LuMgNO (space group P4/mmm); PBEsol; atomic volume 11.8 A^3/atom
FeN$_{2}$ (space group Pnnm); r²SCAN (remark: doubtful: it relaxed to a cell whose proportions differ from the given one's by over 8%); atomic volume 8.0 A^3/atom
SnPS3 (space group R-3); rVV10; atomic volume 24.6 A^3/atom [measured: SnPS3 (P21/c): volume = 22.66 Å³/atom (diffraction)]
Cd$_{4}$Hg$_{2}$Se$_{2}$Te$_{3}$S (space group C2); r²SCAN; atomic volume 31.5 A^3/atom
In2S2Se (space group Imm2); MACE-MPA-0+D3(BJ) (machine-learned potential); atomic volume 27.1 A^3/atom
Ba$_{3}$BPO$_{3}$ (space group P6$_{3}$/mmc); PBEsol; atomic volume 21.6 A^3/atom [measured: volume = 22.13 Å³/atom (diffraction)]
CaZrIr (space group P4/nmm); LDA; atomic volume 23.2 A^3/atom
Sc$_{2}$Te$_{3}$ (space group C2/c); PET-OMAD-S (machine-learned potential); atomic volume 28.6 A^3/atom [measured: Sc2Te3 (Fddd): volume = 29.41 Å³/atom (298 K, diffraction)]
AgAl2AsSe2 (space group I-4m2); HSE06; atomic volume 24.2 A^3/atom
LiCu$_{2}$Ge (space group Fm$\bar{3}$m); PET-OMAD-S (machine-learned potential); atomic volume 12.2 A^3/atom [measured: volume = 12.78 Å³/atom (diffraction)]
HfZrNiS$_{4}$ (space group Cm), (001) in-plane biaxial strain of +1%; PET-OMat-S+D3(BJ) (machine-learned potential); atomic volume 18.6 A^3/atom
Cd4SeS3 (space group P-43m); HSE06; atomic volume 26.4 A^3/atom